Computed values

With r2SCAN, we obtain for monoclinic RuP<sub>4</sub> (ruthenium tetraphosphide) [No. 15] a formation energy from the elements of -0.48 eV atom⁻¹.

With r2SCAN, we obtain for Ti2MoZn [P4/mmm] a magnetization M of 0.00 Bohr magnetons per atom.

Calculations on the (120) surface of orthorhombic CdGaAlSiAs<sub>4</sub> [No. 17] with r2SCAN yield an IP of 5.28 eV.

Calculations on cubic ordered Mg<sub>0.25</sub>Zn<sub>0.75</sub>O [No. 221] with r2SCAN yield a calculated E<sub>g</sub>^dir of 3.31 eV. Experimentally, Mg0.25Zn0.75O (alloy, P63mc) has a band gap of 3.83 eV (film, optical absorption).

Calculations on tetragonal Nd<sub>2</sub>NiRh<sub>3</sub>Ge<sub>4</sub> [No. 115] with r2SCAN yield a theoretical density of 8.84 g/cm^3, an E<sub>hull</sub> (compound itself excluded from the hull) of 39 meV atom⁻¹ and a density of states at the Fermi level of 0.74 per eV per atom.

Calculations on the (001) surface of tetragonal Zn<sub>2</sub>Al<sub>2</sub>SnAs<sub>4</sub>Se [No. 119] with r2SCAN (remark: may be polar) yield a surface energy σ of 1.39 J/m².

With r2SCAN, we obtain for the (10-11) surface of AlB2-type yttrium diboride a vacuum work function of 3.20 eV.

Calculations on Cu3TaO4 [Cmmm] with r2SCAN yield a magnetization M of 0.00 Bohr magnetons per atom.

With r²SCAN+rVV10, we obtain for the (111) surface of orthorhombic YGe<sub>3</sub> [No. 63] a vacuum work function of 3.78 eV.

With r²SCAN+rVV10, we obtain for cubic Ru<sub>2</sub>TaIn [No. 225] a magnetization M of 0.00 Bohr magnetons per atom.

Calculations on rutile zinc fluoride with r2SCAN yield a r2SCAN electronic dielectric constant of 2.42.

Calculations on the (100) surface of Cu2Hg3Ga2S2Cl6 [P-1] with r2SCAN (remark: perhaps lowered by a distortion) yield a surface energy σ of 0.10 J/m².

Calculations on tetragonal TlBa<sub>8</sub>InSb<sub>6</sub>O<sub>24</sub> [No. 119] with r²SCAN+rVV10 yield a mean atomic volume of 14.8 Å³ per atom.

With r²SCAN+rVV10, we obtain for the (11-26) surface of rhombohedral CdGeS<sub>2</sub> [No. 166] an IP of 5.20 eV.

Calculations on trigonal Co<sub>2</sub>Al<sub>4</sub>O<sub>9</sub> [No. 165] (temperature: 300) with Boltzmann equation in the hybrid HSE06 yield an orientationally averaged κ<sub>ph</sub> at T = 300 K from the BTE with HSE06 force constants of 34.95 W/m-K, a phonon thermal conductivity κ<sub>ph</sub> at 300 K in the direction of poorest heat conduction, calculated with HSE06 of 34.8 W/m-K, a κ<sub>ph</sub> anisotropy ratio (max/min, 300 K, HSE06-BTE) of 1.02, a mean ratio of phonon linewidth to phonon frequency at 300 K from the Boltzmann equation with HSE06 force constants of 0.53 % and a wave-like tunneling fraction of κ<sub>L</sub> at 300 K from the Boltzmann transport equation with HSE06 of 1.72 %.

Calculations on tetragonal Zn<sub>4</sub>Ge<sub>3</sub>Se<sub>10</sub> [No. 122] with r²SCAN+rVV10 yield a formation energy from the elements of -0.54 eV atom⁻¹.

With r2SCAN, we obtain for rhombohedral Fe<sub>5</sub>Co<sub>4</sub>Al [No. 166] a mean atomic volume of 11.4 Å³ per atom.

With PBEsol, we obtain for rhombohedral ZnBeSe<sub>2</sub> [No. 160] (temperature: 300) a c-axis lattice thermal conductivity at 300 K (BTE, PBEsol) of 19.16 W/m-K.

With HSE06 with spin-orbit coupling, we obtain for trigonal Sb<sub>3</sub>AsSe<sub>5</sub>S [No. 156] a difference between the direct and fundamental band gaps (HSE06+SOC) of 0.00 eV and a SOC-induced band gap narrowing (HSE06) of 0.10 eV.

With Boltzmann equation in r²SCAN+U, we obtain for orthorhombic KCoMn<sub>2</sub>O<sub>6</sub> [No. 63] a proportion of κ<sub>lat</sub> due to intermode phonon tunnelling at 300 K (Boltzmann transport, r²SCAN+U) of 2.00 % and a mean fractional phonon linewidth ⟨Γ/ω⟩ at T = 300 K from r²SCAN+U of 0.8 %.

Calculations on ThCr2Si2-type LaIr<sub>2</sub>Si<sub>2</sub> with r2SCAN yield a bulk modulus K of 156 GPa.

With r2SCAN, we obtain for hexagonal Ni<sub>3</sub>InGaGe [No. 187] (spin-orbit: if heavy) a line resistivity at 8 nm linewidth and 300 K (square cross-section, r2SCAN with any spin-orbit coupling correction) of 9.8 uOhm cm.

Calculations on monoclinic PbMgSi<sub>2</sub>O<sub>6</sub> [No. 15] with r2SCAN yield a shear modulus of elasticity of 64 GPa and a Young's modulus E of 164 GPa.

With r2SCAN, we obtain for hexagonal ordered Hf<sub>0.5</sub>Zr<sub>0.5</sub>N [No. 194] a mean atomic volume of 11.9 Å³ per atom.